First-principles data

| crystal | space group | system | measured | functional | remark | result |
|---|---|---|---|---|---|---|
| Mo1 Pt1 | Pmma, #51 | (1 0 0) face, 4.5 Å slab | - | PBE | - | mean density of states in a window of roughly ±0.2 eV centred on EF 1.252 states/eV per atom |
| Ag1 In4 Ni1 | I422, #97 | - | - | PBE | - | mean density of states in a window of roughly ±0.4 eV centred on EF 0.481 states/eV per atom; E_mix (ref. AgIn₂ and NiIn₂, both I4/mcm) 47.20 meV atom⁻¹ |
| titanium monosilicide (TiSi) | Cmmm, #65 | scandium replacing titanium, substitution level 1/16 | - | PBEsol | - | energy of substitution 0.3 eV |
| Al1 Mo1 Ti2 | Fm3̄m, #225 | (1 1 0) face, 11.1 Å slab | - | LDA | - | WF 4.7 eV |
| Al2 Au1 Co1 In2 | R3̄m, #166 | (112̄0) face, 8.4 Å slab | - | PBEsol | doubtful | mean density of states in a window of roughly ±0.2 eV centred on EF 0.637 states/eV per atom |
| ordered Zn₀.₅Hg₀.₅Te | R3m, #160 | (112̄0) face, 4.5 Å slab | - | PBE+U | doubtful: it includes the strain energy of another functional's geometry | surface energy 0.1 J/m2 |
| C1 Ta1 V1 | P3m1, #156 | (112̄0) face, 4.5 Å slab | - | PBE | - | mean distance to the closest neighbouring atom 2.024 Å; film thickness (nucleus to nucleus) 3.029 Å; minimum nearest-neighbour distance 1.962 Å |
| HfZr3C3N | Amm2 | - | - | PET-MAD-S 1.6 (machine-learned potential) | - | compression modulus 216 GPa |
| LuGaO3 | R3c | - | - | PBEsol | - | one-third of the trace of the high-frequency dielectric tensor 4.331 |
| fcc indium | - | (0 0 1) face, 7.2 Å slab | In (I4/mmm): mean surface energy 0.63 J/m² (generally measured just below the melting point) | PBE | - | surface energy 0.3 J/m2 |
| L10 PdHg | - | - | volume 16.95 Å³/atom (diffraction) | PBE | - | volume 18 Å³/atom |
| LiSbTe2 | R-3m | (11-20) surface, 8.5 Å film | - | PBEsol | - | ionization potential 4.7 eV |
| ordered Ga₀.₄Al₀.₆Sb | C2, #5 | (1 0 0) face, 19.4 Å slab | - | PW91 | - | computed electronic band gap 0.6 eV |
| As2 Ru2 Sr1 | I4/mmm, #139 | - | - | PBE | - | mean density of states in a window of roughly ±0.2 eV centred on EF 0.329 states/eV per atom |
| Hf1 N2 W1 | P6̄m2, #187 | - | - | rev-vdW-DF2 | doubtful: it includes the strain energy of another functional's geometry | formation enthalpy -1.1 eV per atom |
| Al4 Cu1 Zn1 | I422, #97 | - | - | PBEsol | - | volume 15 Å³/atom |
| ordered In₀.₂₅Ga₀.₂₅Al₀.₅N | P4̄2m, #111 | neutral nitrogen self-interstitial, 32-atom host supercell | - | LAK | - | cell spin magnetic moment 1 Bohr magnetons; largest local spin magnetic moment μ_spin 0.378 Bohr magnetons |
| ZrSnSSe3 | Cm | sheet, 1 layer | - | PBE+D3(BJ) | - | computed electronic band gap 0.8 eV |
| Bi2 Mn1 Te4 | R3̄m, #166 | 2D form, 2 ML | - | SCAN | - | net magnetization 0.7 μ_B/atom |
| ordered Hf₀.₅Ti₀.₅N | P6̄m2, #187 | (112̄0) face, 9.1 Å slab | - | PBE | - | mean density of states in a window of roughly ±0.2 eV centred on EF 0.582 states/eV per atom |
| ordered In₀.₂Ga₀.₈Sb | Cm, #8 | neutral gallium on the antimony site (site 5 of 5), 30-atom host supercell | - | PBEsol | doubtful | cell spin magnetic moment 0.329 Bohr magnetons; largest local spin magnetic moment μ_spin 0.029 Bohr magnetons |
| spinel nickel germanate | - | - | ordered moment 2.2 μB (spinel, for Ni, neutron diffraction) | LDA | - | largest local spin magnetic moment μ_spin 1.528 Bohr magnetons |
| GeSi3 | P2/m | (100) surface, 6.4 Å film, hydrogen-capped | - | HSE06@PBE | - | electron affinity 3.2 eV |
| TiO2(B) | C2/m | (100) surface, 11.8 Å film | TiO2 (rutile, P42/mnm): mean surface energy 2.2 J/m² (anhydrous surface) | PBE | - | surface energy 0.7 J/m2 |